First-principles data

AuCu3-type LaPd3 / DFT-PBE / volume 18.9 Å³ per atom [experiment: volume = 18.98 Å³/atom (diffraction)]
Zr2TiSiO8 (space group #35) / DFT-PBEsol / volume 10.8 Å³ per atom
AlGaN2 (space group P3m1), -1.5% uniaxial strain along [1-100] / optB86b-vdW / volume 11.0 Å³ per atom
Hf3Ti2CrN6 (space group #6) / DFT-PBEsol / volume 10.2 Å³ per atom
ScY (space group #187) / MACE-MPA-0 (machine-learned potential) / volume 28.6 Å³ per atom
rock-salt aluminium phosphide (space group #225) / DFT (r2SCAN) / volume 16.1 Å³ per atom
Ba2ZrTiO6 (space group P4mm), at 6 GPa / PET-OMAD-S+D3(BJ) (machine-learned potential) / volume 12.9 Å³ per atom
SnGe3 (space group P3m1), -0.8% biaxial strain in the (0001) plane / GFN1-xTB (tight binding) / volume 25.9 Å³ per atom
HfPtSi2 (space group #51) / DFT (r2SCAN) / volume 16.2 Å³ per atom
Heusler MnNi2Ge (space group #225) / DFT-PBEsol / volume 11.7 Å³ per atom
PbNbO3 (space group #221) / AM05 / volume 13.4 Å³ per atom
alpha-zirconium monosilicide, +1.5% isotropic strain within the (001) plane / PET-OMat-S (machine-learned potential) / volume 18.1 Å³ per atom [experiment: unstrained ZrSi (Pnma): volume = 17.41 Å³/atom (diffraction)]
Mo3Ag (space group #10), -1.5% strain applied along the [100] axis / RPBE / volume 16.4 Å³ per atom
AgCuAs2S2 (space group #31), +0.5% isotropic strain within the (001) plane / MACE-MPA-0 (machine-learned potential) / volume 22.2 Å³ per atom
MgHf2O5 (space group Cmcm) / SevenNet-0+D3(BJ) (machine-learned potential) / volume 13.3 Å³ per atom
rock-salt NaBr (space group Fm-3m) / DFT-PBE / volume 27.7 Å³ per atom [experiment: volume = 26.65 Å³/atom (305 K, diffraction)]
MgLa2S4 (space group Fd-3m), at 4.5 GPa / PET-OMat-S (machine-learned potential) / volume 26.3 Å³ per atom
SrAl2Si2 (space group #164), under an applied pressure of 1.5 GPa / PBE+D3 / volume 21.7 Å³ per atom
M'-type gadolinium orthotantalate / DFT-PBE / volume 12.9 Å³ per atom [experiment: volume = 12.61 Å³/atom (diffraction)]
PrNi2C2 (space group #70) / DFT-PBE / volume 12.2 Å³ per atom
V3CB2 (space group #38) / DFT (r2SCAN) / volume 9.8 Å³ per atom
TaWCo6 (space group #187), -3% strain applied along the [0001] axis / EAM (force field) / volume 12.0 Å³ per atom
MgCd4O5 (space group #8) / AM05 / volume 15.5 Å³ per atom
filled skutterudite LaFe4Sb12, +1.5% isotropic strain within the (111) plane / DFT-PBEsol / volume 22.3 Å³ per atom
WMoS4 (space group #187), -2% isotropic strain within the (0001) plane / GFN1-xTB (tight binding) (remark: doubtful: it relaxed to a cell whose proportions differ from the given one's by over 8%) / volume 16.7 Å³ per atom
CuAu-ordered Ga2AsP (space group #115) / PET-MAD-S 1.6 (machine-learned potential) / volume 21.5 Å³ per atom
Ba2SrTi3O9 (space group #65), +1.6% strain applied along the [100] axis / rigid-ion Morse (force field) / volume 12.7 Å³ per atom
Ba2YFe3O8 (space group #123) / PBE+U / volume 13.3 Å³ per atom
Ba3TaTi2O9 (space group #123) / SevenNet-l3i5 (machine-learned potential) / volume 13.6 Å³ per atom
Sc2CoSiAs4 (space group #187) / DFT-PBEsol / volume 22.6 Å³ per atom
SnGeO4 (space group Cmmm), -0.5% biaxial strain in the (001) plane / PET-MAD-S 1.6 (machine-learned potential) / volume 10.6 Å³ per atom
In2Ga2SSe3 (space group P3m1), -2% uniaxial strain along [11-20] / SevenNet-0+D3(BJ) (machine-learned potential) / volume 26.2 Å³ per atom